Computed values

## SrGd0.75Y1.25O4 (Pnma, orthorhombic), randomly mixed alloy
DFT-r2SCAN results
atomic volume: 15 Å³/atom

## TaNiTe5 (Cmcm)
r²SCAN+rVV10 results
atomic volume: 27 Å³/atom

## calcium manganese oxide (CaMn7O12) (Im-3, cubic)
r²SCAN+U results
atomic volume: 10 Å³/atom
experimental value: CaMn7O12 (R-3): volume = 10.01 Å³/atom (250 K, diffraction)

## potassium manganese oxide (K3Mn2O8) (R-3m, rhombohedral)
DFT-r2SCAN results
atomic volume: 15 Å³/atom

## Ca5Bi3O12 (P-62m)
DFT-r2SCAN results
atomic volume: 14 Å³/atom

## 2H-AgAlO2
DFT-r2SCAN results
atomic volume: 11 Å³/atom
experimental value: volume = 11.09 Å³/atom (diffraction)

## PtSi3P2 (P1, triclinic)
DFT-r2SCAN results
atomic volume: 17 Å³/atom

## magnesium cadmium telluride (MgCd3Te4) (I-42m, tetragonal)
r²SCAN+rVV10 results
atomic volume: 34 Å³/atom

## ZnAl0.75Ga1.25O4 (Fd-3m, cubic), randomly mixed alloy
DFT-r2SCAN results
atomic volume: 10 Å³/atom

## CuGe2As3 (Imm2, orthorhombic)
DFT-r2SCAN results
atomic volume: 22 Å³/atom

## Gd3Nb0.2Sb0.8O7 (Cmcm, orthorhombic), randomly mixed alloy
DFT-r2SCAN results
atomic volume: 14 Å³/atom

## MnIr0.5Pd0.5 (P4/mmm, tetragonal), randomly mixed alloy
DFT-r2SCAN results
atomic volume: 14 Å³/atom

## vanadium oxide (VO3) (C2/m, monoclinic)
r²SCAN+rVV10 results
atomic volume: 14 Å³/atom

## intermetallic Sr4Pt (Cmce, orthorhombic)
r²SCAN+rVV10 results
atomic volume: 45 Å³/atom

## NaTl2TaS4 (Pmn21)
r²SCAN+rVV10 results
atomic volume: 29 Å³/atom

## Au0.75Fe0.25 (Im-3m, cubic), randomly mixed alloy
DFT-r2SCAN results
remark: The cell didn't keep the structure that is given, since it was strained by 20%, so its values are those of a distorted form
atomic volume: 16 Å³/atom

## BaSe2O5 (P21/c)
DFT-r2SCAN results
atomic volume: 16 Å³/atom

## LaRuPt (Fd-3m, cubic), randomly mixed alloy
DFT-r2SCAN results
atomic volume: 19 Å³/atom

## zirconium rhodium phosphide (ZrRhP) (Pnma, orthorhombic)
DFT-r2SCAN results
atomic volume: 15 Å³/atom

## GeSeS (Fdd2), random alloy
r²SCAN+rVV10 results
atomic volume: 27 Å³/atom

## Sc0.5Zr0.5Ni2Sn (Fm-3m, cubic), randomly mixed alloy
DFT-r2SCAN results
atomic volume: 15 Å³/atom

## intermetallic CrFe2Rh (I4/mmm, tetragonal)
DFT-r2SCAN results
atomic volume: 13 Å³/atom

## Al0.933Sc0.067N (P63mc, hexagonal), randomly mixed alloy
DFT-r2SCAN results
atomic volume: 11 Å³/atom

## δ-NbN
DFT-r2SCAN results
atomic volume: 11 Å³/atom
experimental value: volume = 10.50 Å³/atom (diffraction)

## SrAu2(SO4)4 (C2/c, monoclinic)
DFT-r2SCAN results
atomic volume: 16 Å³/atom

## Ag3As0.5P0.5O4 (P-43n, cubic), randomly mixed alloy
DFT-r2SCAN results
remark: The cell didn't keep the structure that is given, since the atoms of one kind of site moved 0.28 Å together, so its values are those of a distorted form
atomic volume: 14 Å³/atom

## barium rhodium sulfide (Ba8Rh3S) (R-3m, rhombohedral)
r²SCAN+rVV10 results
atomic volume: 43 Å³/atom

## LaV0.75As0.25O4 (P21/c, monoclinic), randomly mixed alloy
DFT-r2SCAN results
atomic volume: 14 Å³/atom

## Ca2Ga1.786Al0.214O5 (Ima2, orthorhombic), randomly mixed alloy
DFT-r2SCAN results
atomic volume: 12 Å³/atom

## Y3.75Sc1.25Ge3 (P63/mcm, hexagonal), randomly mixed alloy
DFT-r2SCAN results
atomic volume: 24 Å³/atom

## TiCl2F (Immm, orthorhombic)
r²SCAN+U+rVV10 results
atomic volume: 20 Å³/atom

## CoSn1.5Ta0.5 (I4/mcm, tetragonal), randomly mixed alloy
DFT-r2SCAN results
atomic volume: 17 Å³/atom